DFT results

r2SCAN meta-GGA gives alpha-trigermanium tetranitride (+2% biaxial strain parallel to (0001), zero out-of-plane strain) (remark: doubtful) a hole mass (harmonic mean over directions) of 1.348 m_e.
DFT-LDA predicts that titanium orthosilicate (Cmmm, no. 65) (remark: doubtful) has a mean electronic relative permittivity of 5.724.
revPBE gives ZrTiSi2 (Pmm2) (remark: doubtful: it includes the strain energy of another functional's geometry) a formation energy of -0.51 eV per atom.
DFT (PBE) gives ordered Mg0.5Zn0.5O (P3m1, no. 156) (strained +3% in shear between [1-100] and [11-20]) an energy relative to the unstrained cell of 1.523 meV/atom and a shear stress of 1.339 GPa.
DFT (PBE) predicts that zinc-blende magnesium selenide has a calculated smallest direct gap of 2.668 eV. Measurements on MgSe (F-43m) find a band gap of 4.0 eV (zincblende).
DFT (PBEsol) predicts that AlCu2Ir (R3m, no. 160) has a volume of 12.7 Å³ per atom.
DFT (PBEsol) gives In2ScGa2AlN6 (Cm) (+0.5% uniaxial strain along [001]) a longest distance from N to its first shell of neighbours of 2.210 Å and a mean transverse strain of -0.156 %.
PET-OMat-S (machine-learned potential) predicts that ordered HfSn0.5Si0.25Ge0.25O4 (Pmmm, no. 47) (uniaxial strain ∥ [010]: +1%) has an energy relative to the unstrained cell of 1.064 meV/atom and a uniaxial stress, positive in tension of 2.950 GPa.
GFN1-xTB (tight binding) predicts that GeSi2N4 (Pm, no. 6) (pressurized to 10 GPa) has a mean electron effective mass of 0.94 electron masses.
r2SCAN meta-GGA predicts that Sn4Pt (Ccce, no. 68) has a lattice constant a of 6.469 Å, a lattice constant b of 11.53 Å, a lattice constant c of 6.435 Å, a density of 9.274 g/cm³ and a mean distance to the nearest neighbour of 2.801 Å. Measurements on it find a = 6.426, b = 11.381, c = 6.397 Å (diffraction, on the paper's own axes).
DFT-LDA gives zinc monoxide (P4/mmm, no. 123) ((001)-plane biaxial strain: -3%) an energy relative to the unstrained cell of 50.05 meV/atom and a mean in-plane stress, positive in tension of -21.83 GPa.
PET-OMat-S (machine-learned potential) predicts that GaAlInYO6 (R3, no. 146) (+1% biaxial strain parallel to (0001), zero out-of-plane strain) has an energy relative to the unstrained cell of 3.069 meV/atom and a mean in-plane stress, positive in tension of 4.370 GPa.
MACE-MPA-0 (machine-learned potential) predicts that a 2D form of moly disulfide (isotropic in-plane strain of -1.2%) (remark: without LO-TO splitting) has a highest zone-center phonon frequency of 463 cm⁻¹.
r2SCAN meta-GGA gives tetragonal zirconium(IV) oxide a calculated smallest direct gap of 4.680 eV. In experiments on ZrO2 (tetragonal, P42/nmc), the smallest direct gap is 5.87 eV (film, nanostructure, 5 nm layers in Al2O3 nanolaminate, Al2O3 absorption subtracted, optical transmission and reflection).
PBE+D3(BJ) gives ordered SnS0.6Se1.4 (Cm, no. 8) a formation energy of -0.41 eV per atom.
DFT (PBE) predicts that InYN2 (P4/mmm, no. 123) ((001)-plane biaxial strain: -2%) has a density of states at the Fermi level of 0.019 states/eV per atom, an energy relative to the unstrained cell of 11.52 meV/atom and a mean in-plane stress, positive in tension of -6.732 GPa.
WC predicts that ReMgSr2O6 (Fm-3m, no. 225) (pressurized to 20 GPa) (remark: doubtful) has a largest spin moment on one atom of 0.000 μB.
r2SCAN meta-GGA predicts that PtNa2O3 (Fddd, no. 70) ((001)-plane biaxial strain: -3%) has a hole mass (harmonic mean over directions) of 1.921 m_e.
DFT (PBE) gives Hf2CN (P4/mmm, no. 123) an elastic Debye temperature of 552.7 K.
TPSS gives Al2WTi (Pmmm, no. 47) a volume of 15.5 Å³ per atom.
PET-OMat-S+D3(BJ) (machine-learned potential) predicts that AlLaSe3 (I-4m2, no. 119) (remark: doubtful: the cell is unstable against strain in DFT) has an elastic constant C11 of 110.0 GPa, an elastic constant C12 of 46.04 GPa, an elastic constant C13 of 25.73 GPa, an elastic constant C33 of 112.8 GPa and an elastic constant C44 of -0.42 GPa.
TPSS predicts that Pd2B (I4/mcm, no. 140) has a density of states within about 0.2 eV of the Fermi level of 0.385 states/eV per atom.
DFT (PBE) gives ruthenium ditelluride (Pa-3, no. 205) a volume of 22.5 Å³ per atom. Measurements on RuTe2 (Pa-3) find a volume of 21.75 Å³/atom (diffraction).
PBE+D3(BJ) gives PtTiS2Se2 (P3m1, no. 156) a density of 6.436 g/cm³, a mean distance to the nearest neighbour of 2.474 Å, a lattice constant a of 3.553 Å, a lattice constant c of 10.97 Å and a mean distance from the Ti site to its 6 nearest neighbours of 2.460 Å.
r2SCAN meta-GGA predicts that CuNiCo10 (P3m1, no. 156) has a density of states within about 0.4 eV of the Fermi level of 0.756 states/eV per atom, a spin polarisation near the Fermi level of -66.96 % and a largest spin moment on one atom of 1.979 μB.
DFT (PBEsol) predicts that YScGaN3 (Cm) has a formation energy of -1.29 eV per atom.
DFT (PBE) predicts that YCrO3 (R3c) has a density of 5.534 g/cm³, a mean distance to the nearest neighbour of 2.032 Å, a lattice constant a of 5.430 Å, a lattice constant c of 13.32 Å and a mean distance from the Cr site to its 6 nearest neighbours of 1.992 Å. When YCrO3 (Pnma) is measured, the density is 5780 kg/m³.
HSE06@PBE gives ordered Hf0.75Zr0.25O2 (Amm2, no. 38) (uniaxial strain ∥ [100]: +0.8%) a calculated band gap of 6.33 eV.
HSE06 hybrid DFT predicts that Al2GaAs3 (P3m1, no. 156) has a calculated band gap of 1.81 eV.
PET-MAD-S 1.6 (machine-learned potential) gives Ga3AlN2Sb2 (Cm) a bulk modulus of 85 GPa.
SevenNet-l3i5+D3(BJ) (machine-learned potential) gives ZrSi3O8 (C222) a volume of 10.0 Å³ per atom.
PW91 gives Hf2TiCN2 (I4mm) (+1% biaxial strain in the (001) plane) a density of states within about 0.2 eV of the Fermi level of 0.329 states/eV per atom.